With DFT-PBE, we obtain for Fe₂Co₂N (P4/mmm) (-1.6% biaxial strain in the (001) plane) a volume of 10.3 Å³/atom.
Calculations on chalcopyrite copper gallium ditelluride (-1.6% biaxial strain in the (001) plane) with PW91 yield a volume of 28.2 Å³/atom.
With DFT-PBEsol, we obtain for ordered Mg₀.₇₅Zn₀.₂₅O (P4/mmm) (at 5 GPa) a volume of 9.2 Å³/atom.
With DFT-PBEsol, we obtain for TlCu₃HfSe₄ (P4̄3m) a volume of 25.4 Å³/atom.
Calculations on MgZn2O3 (Cm) (+2.4% biaxial strain in the (100) plane) with rigid-ion Morse (force field) yield a volume of 12.0 Å³/atom.
With DFT-PBEsol, we obtain for PtHf4C4Sn (P3m1) a volume of 17.2 Å³/atom.
With DFT-PBEsol, we obtain for SnSi5Ge6 (Pmm2) (-0.75% uniaxial strain along [010]) a volume of 22.4 Å³/atom.
With DFT-PBE, we obtain for L12 PdFe₃ (spins ferromagnetic) a volume of 12.9 Å³/atom. As measured, PdFe3 (Pm-3m) has a volume of 13.91 Å³/atom (diffraction).
Calculations on RbB₃C₅ (Amm2) with SevenNet-l3i5 (machine-learned potential) yield a volume of 14.8 Å³/atom.
With DFT-PBE, we obtain for rutile-type iridium(IV) oxide a volume of 10.9 Å³/atom. Measurements on it find a volume of 10.68 Å³/atom (diffraction).
With DFT-PBEsol, we obtain for CaCu5-type LaCo₅ a volume of 13.8 Å³/atom. Measurements on it find a volume of 14.96 Å³/atom (diffraction).
Calculations on CoFe₂O₄ (cobalt ferrite) (Fd3̄m) (-1% biaxial strain in the (001) plane) with rigid-ion Morse (force field) yield a volume of 10.2 Å³/atom.
Calculations on TlGaPAs (Pmm2) (+1% uniaxial strain along [001]) with DFT (LDA) yield a volume of 24.3 Å³/atom.
Calculations on Th₃Tl₅ (Cmcm) with PET-OMat-S (machine-learned potential) yield a volume of 28.9 Å³/atom.
Calculations on Zr₃GeSn₂ (Cm) with DFT (LDA) yield a volume of 20.8 Å³/atom.
With DFT-PBE, we obtain for ScBiAl₂O₆ (R3) (-0.8% uniaxial strain along [0001]) a volume of 10.7 Å³/atom.